Computed values

Y2AlInN4 (yttrium aluminum indium nitride) (Cm, No. 8) / LDA / average volume per atom 12 A^3/atom
Ag2ClBr (P3m1, No. 156) / optB88-vdW / E_form -0.6 eV atom⁻¹
C15 YRh2 / PET-OMat-S (machine-learned potential) / average volume per atom 18 A^3/atom [expt.: volume = 17.49 Å³/atom (diffraction)]
ZrSi2N4 (P2_1/m, No. 11) / PBEsol / E_form -1.2 eV atom⁻¹
Ba2ZrTiO6 (barium zirconium titanium oxide) (Fm-3m, No. 225), -0.5% uniaxial strain parallel to [110] / LDA / electron effective mass 0.57 mₑ
In2SbAsSe3Te3, sheet / LDA / VBM depth below vacuum 5.6 eV
YGa5N6 (Cm) / MACE-MPA-0 (machine-learned potential) / frequency of the lowest Γ-point optical mode (negative values denote imaginary frequencies) 66.29 1/cm
CSi7 (R3, No. 146) / LDA / electronic density of states near the Fermi level (within about 0.2 eV) 0.124 states/eV per atom